First-principles data

Q: What does DFT (PBEsol) give for CuAu-ordered InGaP2 (space group P-4m2) (-2.4% biaxial strain in the (001) plane)?
A: The V/N is 22 Å^3/atom.

Q: What does MACE-MPA-0 (machine-learned potential) give for BeSn2Te4Zn (space group C2/m) (-3% (001) biaxial strain, out-of-plane dimension fixed)?
A: The strain energy per atom is 15.65 meV/atom and the ⟨σ∥⟩ (tension positive) is -3.374 GPa.

Q: What does PET-OMat-S (machine-learned potential) give for N2PdV (space group I-42d)?
A: The lowest zone-center optical phonon frequency (negative if imaginary) is 54.70 1/cm.

Q: What does PET-OMAD-S (machine-learned potential) give for Au4Ga3Sb3 (space group P3m1)?
A: The elastic constant C44 is 2.26 GPa, the Voigt-Reuss-Hill Poisson ratio ν_VRH is 0.461, the isotropic aggregate VP is 2.983 km s⁻¹, the vt (polycrystal) is 0.806 km s⁻¹ and the θD from elastic constants is 98.40 K.

Q: What does DFT (r2SCAN) give for GeLa4Si3 (space group Pmm2)?
A: The cell length a is 4.025 Å, the lattice parameter b is 4.610 Å, the c is 11.29 Å, the mass density is 5.644 g/cm³, the avg. NN distance rNN is 2.861 Å and the minimum first-shell coordination distance d_min of La is 3.157 Å.

Task: estimate the DFT-LDA result for PoZn (space group F-43m).
Answer: G_VRH 17.03 GPa, Hill Young's modulus EH 45.50 GPa, elastic constant C11 60.62 GPa, elastic constant C12 39.12 GPa, elastic constant C44 23.17 GPa and Voigt-Reuss-Hill Poisson ratio ν_VRH 0.336

Experiment gives unstrained Fe (phase not stated) a band gap of 0 eV (a metal, no gap).
Task: estimate the rMS-RPBEl result for Fe (space group Fm-3m) (+1% strain applied along the [111] axis).
Answer: calculated VBM–CBM gap 0.0 eV

Task: estimate the hybrid DFT (HSE06) result for Co3CuTaV (space group R3m) (remark: doubtful: the cells may be in different spin or electronic states, so their differences needn't come from the stated change).
Answer: ΔEf 0.4 eV/atom

Q: What does DFT (r2SCAN) give for Gd3O (space group P6322)?
A: The net spin moment is 6.0 μB/atom.

Task: estimate the r2SCAN+rVV10 result for B2 AlPd (+0.5% strain applied along the [111] axis).
Answer: V/N 14 Å^3/atom

In experiments on C20H12N4NiS8 (P-1) at ambient pressure, the volume is 13.13 Å³/atom (293 K, diffraction).
Task: estimate the rVV10 result for C20H12N4NiS8 (space group P-1) (at 4 GPa).
Answer: V/N 11 Å^3/atom

Task: estimate the DFT (PBEsol) result for Cd2MgTe6Zn3 (space group Pmm2) (remark: without LO-TO splitting).
Answer: highest-frequency Γ mode without LO–TO splitting 286 1/cm

Q: What does SevenNet-0+D3(BJ) (machine-learned potential) give for MoS2Se2Te2W2 (space group P3m1) ((0001) biaxial strain, ε = -3%)?
A: The strain energy per atom is 28.19 meV/atom and the ⟨σ∥⟩ (tension positive) is -7.703 GPa.

In experiments on Rh (Fm-3m), the volume is 13.75 Å³/atom (diffraction).
Task: estimate the MEAM (force field) result for Rh (space group Cmcm).
Answer: V/N 14 Å^3/atom

Q: What does r2SCAN+D3(BJ) give for CCl2La2 (space group P-3m1)?
A: The V/N is 26 Å^3/atom.

Q: What does DFT (r2SCAN) give for Ag8Pb (space group I4/mmm) (remark: doubtful: the k-mesh, or the interpolation on it, may be too coarse)?
A: The avg. NN distance rNN is 2.875 Å, the cell length a is 8.989 Å and the c is 4.115 Å.

Task: estimate the SG4 result for Cd2Pb2Se5Sn (space group P-1) (at 2 GPa).
Answer: hole eff. mass (directional harmonic avg.) 0.336 m0

Q: What does DFT (PBEsol) give for Ga2N6Na3Sc3 (space group P-6) ((0001) biaxial strain, ε = -0.8%)?
A: The strain energy per atom is 1.098 meV/atom and the ⟨σ∥⟩ (tension positive) is -1.544 GPa.

Task: estimate the rSCAN result for AgInMg5 (space group P4/mmm).
Answer: D(E) averaged from about 0.2 eV below to about 0.2 eV above EF 0.300 states/eV per atom

Q: What does B1WC give for Mg2Cd2ZnO5 (space group Cm)?
A: The calculated VBM–CBM gap is 2.2 eV.

Task: estimate the SevenNet-0 (machine-learned potential) result for HPS5Zn2 (space group P-1).
Answer: V/N 21 Å^3/atom

Q: What does r2SCAN+rVV10 give for NiPdAuZn3 (space group I4/mmm)?
A: The V/N is 14 Å^3/atom.

Q: What does hybrid DFT (HSE06) give for Hf4Fe3Co (space group P4/mmm) (remark: doubtful: the cell isn't fully relaxed)?
A: The V/N is 16 Å^3/atom.

Q: What does DFT-LDA give for CrIr6Ru2 (space group C2/m) ((001) biaxial strain, ε = +0.8%)?
A: The calculated VBM–CBM gap is 0.0 eV.